Calculated properties

As measured, NbB2 (P6/mmm) has a cohesive energy of 7.05 eV per atom (hexagonal, atomization energy from thermochemical data at 298 K). With RPA, we obtain for hexagonal niobium diboride (on the r2SCAN structure) a cohesive energy of 6.79 eV per atom.
When BaY2CuO5 (Pnma) is measured, the volume is 13.66 Å³/atom (293 K, diffraction). Calculations on green phase Y-211 with BLYP yield a volume of 15 Å³/atom.
Experimentally, CaTa2O6 (phase not stated) has a static permittivity of 21.2 (ceramic, microwave frequency). Calculations on CaTa2O6 (calcium metatantalate) (No. 62) with LDA yield a static permittivity of 34.
Measurements on PtS (P42/mmc) find a cohesive energy of 4.83 eV per atom. With AFQMC, we obtain for cooperite (platinous sulfide) (on the r2SCAN structure) a cohesive energy of 4.99 eV per atom.
With HSE06+D3, we obtain for α-beryllium dihydride an elastic constant C33 of 102 GPa, an elastic constant C44 of 35.2 GPa and an elastic constant C66 of 29.0 GPa.
In the lab, AgPd(IO3)3 (P-1) shows a volume of 15.61 Å³/atom (173 K, diffraction). Calculations on AgPd(IO3)3 (P-1) with r2SCAN+D3 yield a volume of 15 Å³/atom.
With r2SCAN+rVV10, we obtain for Co3S4 (Fd-3m) (remark: in its own antiferromagnetic order) a net moment of 0.0 μB/atom.
Experimentally, CaCl2 (Pnnm) has a volume of 28.09 Å³/atom (diffraction). With PBEsol, we obtain for orthorhombic calcium dichloride (No. 58) a volume of 27 Å³/atom.